1. Fe2B3 (Cmcm): DFT-r2SCAN calculated bandgap energy 0.00 eV
2. Sr4SnO5 (I4/mmm): DFT-r2SCAN calculated bandgap energy 1.26 eV
3. F1 I3 N2 O2 Y2 Zr2 (Pmmn): r2SCAN+rVV10 calculated bandgap energy 1.79 eV
4. OsSb2O7 (Pnma): r2SCAN+rVV10 calculated bandgap energy 0.73 eV
5. Al12 Be2 Na2 Ni7 O36 Sc1 (P3): DFT-r2SCAN calculated bandgap energy 1.02 eV
6. magnesium selenide (I41md): DD-RSH-CAM with spin-orbit coupling calculated bandgap energy 3.36 eV [expt.: MgSe (zinc blende, F-43m): band gap = 4.05 eV (300 K)]
7. barium zirconium selenide (Pnma): DD-RSH-CAM with spin-orbit coupling calculated bandgap energy 1.05 eV
8. NaCl-type magnesium telluride, ISPIN = 1: DFT-r2SCAN calculated bandgap energy 0.99 eV [expt.: MgTe (F-43m): band gap = 3.6 eV]
9. W3TcSi8 (P4/mmm): DFT-r2SCAN calculated bandgap energy 0.00 eV
10. Fe1 Hf1 Ni1 O5 (P-1): r2SCAN+U calculated bandgap energy 0.18 eV
11. Ga3 La4 Ni1 (Pmm2): DFT-r2SCAN calculated bandgap energy 0.00 eV
12. Gd2 Mg1 O4 (Cmce): DFT-r2SCAN calculated bandgap energy 3.85 eV
13. Hf1 La2 O5 (C2/c): DFT-r2SCAN calculated bandgap energy 4.03 eV
14. Sc5Sn3 (P63/mcm): DFT-r2SCAN calculated bandgap energy 0.00 eV
15. Fe4 Ge3 (C2/m): DFT-r2SCAN calculated bandgap energy 0.00 eV
16. copper(II) tantalate (P21/c): DFT-r2SCAN calculated bandgap energy 0.95 eV [expt.: CuTa2O6 (phase not stated): band gap = 2.4 eV (approximate)]